Simulation summary

Q: What does DFT-PBE give for Hf3ZrO8 (P-4m2) (at 12 GPa)?
A: The cell length a is 3.543 Å, the cell parameter along the c axis is 10.18 Å, the crystallographic density Dx is 9.805 g/cm^3, the mean nearest-neighbor separation is 2.064 Å and the average of the 4 shortest interatomic distances from the Zr site is 2.072 Å.

Task: estimate the DFT-PBE result for tetragonal MgSnSe2 (No. 123).
Answer: cell length a 4.123 Å, cell parameter along the c axis 5.825 Å, crystallographic density Dx 5.048 g/cm^3 and mean nearest-neighbor separation 2.913 Å

Task: estimate the DFT (LDA) result for Fe4Co3Pd (Im-3m).
Answer: cell length a 5.648 Å, crystallographic density Dx 9.340 g/cm^3 and mean nearest-neighbor separation 2.445 Å

Q: What does DFT-PBE give for V2AgO4 (I41/amd) (spins ferromagnetic)?
A: The cell length a is 6.229 Å, the cell parameter along the c axis is 8.491 Å, the crystallographic density Dx is 5.520 g/cm^3 and the mean nearest-neighbor separation is 2.021 Å.

Task: estimate the DFT-PBE result for tetragonal YPdTlO4 (No. 107).
Answer: cell length a 3.981 Å, cell parameter along the c axis 11.90 Å, crystallographic density Dx 8.165 g/cm^3 and mean nearest-neighbor separation 2.167 Å

Q: What does DFT-r2SCAN give for orthorhombic Hf2Ni3Si4 (No. 64) (under biaxial strain of +2% in the (001) plane)?
A: The cell length a is 5.250 Å, the length of lattice vector b is 13.84 Å, the cell parameter along the c axis is 6.732 Å, the crystallographic density Dx is 8.764 g/cm^3, the mean nearest-neighbor separation is 2.415 Å and the d_min(Ni–first shell) is 2.302 Å.

Q: What does DFT-PBE give for skutterudite CoP3 (under biaxial strain of +1.5% in the (111) plane)?
A: The cell length a is 7.779 Å, the crystallographic density Dx is 4.287 g/cm^3, the mean nearest-neighbor separation is 2.233 Å, the d_min(Co–first shell) is 2.225 Å, the distance from cobalt to the furthest atom in its first coordination sphere is 2.249 Å and the strain along the (111) plane normal is -0.712 %.
Measurements on unstrained CoP3 (skutterudite, Im-3) find a = 7.706 Å and a density of 4.41 g/cm³ (298 K, X-ray density).

Task: estimate the DFT-PBEsol result for trigonal LaYO3 (No. 156).
Answer: cell length a 3.779 Å, cell parameter along the c axis 5.912 Å, crystallographic density Dx 6.263 g/cm^3, mean nearest-neighbor separation 2.308 Å, d_min(O–first shell) 2.204 Å and distance from oxygen to the furthest atom in its first coordination sphere 3.084 Å

Task: estimate the DFT-PBEsol result for baddeleyite-type HfO2 (under biaxial strain of +0.5% in the (010) plane).
Answer: cell length a 5.125 Å, length of lattice vector b 5.154 Å, cell parameter along the c axis 5.292 Å, crystallographic density Dx 10.15 g/cm^3, mean nearest-neighbor separation 2.073 Å and d_min(O–first shell) 2.039 Å
Experiment gives HfO2 (P21/c) a = 5.117, b = 5.175, c = 5.291 Å (on the paper's own axes). Experiment gives unstrained HfO2 (monoclinic, P21/c) a density of 10.3 g/cm³ (powder).

Task: estimate the DFT-r2SCAN result for tetragonal B2NAs (No. 115) (under biaxial strain of +0.5% in the (110) plane).
Answer: cell length a 2.995 Å, cell parameter along the c axis 4.301 Å, crystallographic density Dx 4.759 g/cm^3, mean nearest-neighbor separation 1.788 Å, d_min(As–first shell) 1.981 Å and distance from arsenic to the furthest atom in its first coordination sphere 1.981 Å

Q: What does DFT-r2SCAN give for trigonal InGa2P2As (No. 156) (at a pressure of 4 GPa)?
A: The cell length a is 3.933 Å, the cell parameter along the c axis is 9.748 Å, the crystallographic density Dx is 4.973 g/cm^3, the mean nearest-neighbor separation is 2.388 Å, the d_min(Ga–first shell) is 2.332 Å and the distance from gallium to the furthest atom in its first coordination sphere is 2.398 Å.

Q: What does PBE+U give for Er3Ni2O7 (Cmcm)?
A: The cell length a is 19.29 Å, the length of lattice vector b is 5.504 Å and the cell parameter along the c axis is 5.235 Å.